{"compound": "orthorhombic Co2Hf2H", "space_group": "Cmce", "method": "PBEsol", "remark": "the magnetic order is undecided", "largest atomic magnetic moment [Bohr magnetons]": 0.29, "magnetic polarization J [T]": 0.00, "magnitude of the spin polarisation of the Fermi-level density of states [%]": 0.00, "ferromagnetic stabilization energy relative to the lowest competing magnetic order [meV per magnetic atom]": -1}
{"compound": "hexagonal PdMn3(30-31)", "space_group": "P63/mmc", "method": "r²SCAN", "work function φ [eV]": 4.24}
{"compound": "AlBO3", "space_group": "C2/c", "method": "r²SCAN", "mean atomic volume [Å3/atom]": 7.6, "experimental value": "AlBO3 (R-3c): volume = 7.91 Å³/atom (diffraction)"}
{"compound": "tetragonal GaV", "space_group": "P4/mmm", "method": "r²SCAN", "mean atomic volume [Å3/atom]": 14.4}
{"compound": "rhombohedral Zn2TeSe", "space_group": "R3m", "method": "r2SCAN+rVV10", "mean atomic volume [Å3/atom]": 25.2}
{"compound": "monoclinic AlMn2Ge2", "space_group": "P21/m", "method": "r²SCAN", "largest atomic magnetic moment [Bohr magnetons]": 3.40, "magnetic polarization J [T]": 0.00, "magnitude of the spin polarisation of the Fermi-level density of states [%]": 0.00, "ferromagnetic stabilization energy relative to the lowest competing magnetic order [meV per magnetic atom]": -59}
{"compound": "Ni3PdPt2", "space_group": "P4/mmm", "method": "r²SCAN", "mass density [g/cm^3]": 14.27, "decomposition energy (negative if stable) [meV per atom]": 21, "atomization energy per atom [eV/atom]": 4.98, "DOS at the Fermi level [per eV per atom]": 1.08}
{"compound": "LaRuH6", "space_group": "P2/c", "method": "r²SCAN", "mass density [g/cm^3]": 5.49, "decomposition energy (negative if stable) [meV per atom]": 144, "atomization energy per atom [eV/atom]": 3.33, "DOS at the Fermi level [per eV per atom]": 0.04}
{"compound": "HfZr2O6", "space_group": "I41/amd", "method": "r²SCAN", "mass density [g/cm^3]": 5.92, "decomposition energy (negative if stable) [meV per atom]": 43, "atomization energy per atom [eV/atom]": 7.58}
{"compound": "Fe2HfO5", "space_group": "Cmcm", "method": "r²SCAN", "spin-spiral stabilization energy relative to the most stable collinear configuration [meV per magnetic atom]": 0.0, "magnitude of the spin-spiral wave vector q [° per nm]": 0, "canting angle from collinear alignment of the spin spiral's closest spins that rotate relative to each other [°]": 0.00}
{"compound": "Ca2MgZnAs2Cl2", "space_group": "P3m1", "method": "r²SCAN", "magnetic moment per atom [μB/atom]": 0.00}
{"compound": "hexagonal Cu2Ge2Te3", "space_group": "P63/mmc", "method": "r2SCAN+rVV10", "mass density [g/cm^3]": 5.83, "decomposition energy (negative if stable) [meV per atom]": 117, "atomization energy per atom [eV/atom]": 3.39, "DOS at the Fermi level [per eV per atom]": 0.21}
{"compound": "orthorhombic SnInNb2", "space_group": "Pmm2", "method": "r²SCAN", "magnetic moment per atom [μB/atom]": 0.00}
{"compound": "monoclinic Sb3S4", "space_group": "P21/c", "method": "r2SCAN+rVV10", "magnetic moment per atom [μB/atom]": 0.00}
{"compound": "orthorhombic Ti2GeWN6", "space_group": "Pna21", "method": "r²SCAN", "magnetic moment per atom [μB/atom]": 0.00}
{"compound": "Hg5W18O54", "space_group": "P31m", "method": "G0W0 with the Bethe-Salpeter equation (from r2SCAN)", "calculated optical energy gap from BSE on top of G0W0 [eV]": 1.87, "calculated binding energy of the exciton associated with the optical gap [eV]": 0.25}
{"compound": "rhombohedral CoFe4Nb2Zr", "space_group": "R3m", "system": "compare: mixture", "method": "RPBE against the same mixture relaxed again", "ΔE_RPBE vs. competing-phase mixture [meV per atom]": 5}
{"compound": "tetragonal Sn3Pd2Co2Zr3", "space_group": "I-4m2", "method": "r²SCAN", "shear modulus of elasticity [GPa]": 64, "elastic modulus [GPa]": 167}
{"compound": "tetragonal Mn3Sb2", "space_group": "P-4m2", "method": "r²SCAN", "mean atomic volume [Å3/atom]": 25.6}
{"compound": "CaCu5-type Ni5Th", "method": "r²SCAN", "largest atomic magnetic moment [Bohr magnetons]": 0.40, "magnetic polarization J [T]": 0.19, "magnitude of the spin polarisation of the Fermi-level density of states [%]": 49, "ferromagnetic stabilization energy relative to the lowest competing magnetic order [meV per magnetic atom]": 16}
{"compound": "tetragonal CuMn2", "space_group": "I4/mmm", "system": "transition: Néel", "method": "r2SCAN linear response, Monte Carlo", "Néel temperature from linear-response theory [K]": 1438}
{"compound": "triclinic IrAu3OF4", "space_group": "P-1", "method": "r²SCAN", "mean atomic volume [Å3/atom]": 15.3}
{"compound": "orthorhombic SnFe2CdO6(100)", "space_group": "Pbcm", "method": "r2SCAN+U", "E_surf [J m⁻²]": 1.13}
{"compound": "ZnGa2SiAs4", "space_group": "I-4", "method": "r²SCAN", "calculated energy band gap [eV]": 1.00}